crystal & space group & system & measured & theory & remark & highest optical phonon frequency at Γ [cm⁻¹] \\
\hline
rock-salt CaO & Fm-3m & -1.6% biaxial strain in the (111) plane & unstrained CaO (Fm-3m): highest zone-centre phonon = 311 cm⁻¹ & N12 & without LO-TO splitting & 286 \\
intermetallic NiMgGa & Amm2 & - & - & DFT-PBEsol & without LO-TO splitting & 360 \\
15R-SiC & R3m & at 10 GPa & SiC (15R, R3m) at ambient pressure: highest zone-centre phonon = 965 cm⁻¹ (Raman) & DFT-PBEsol & without LO-TO splitting & 965 \\
Al₅P₄Sb & R3m & -0.5% biaxial strain in the (0001) plane & - & DFT-PBEsol & without LO-TO splitting & 443 \\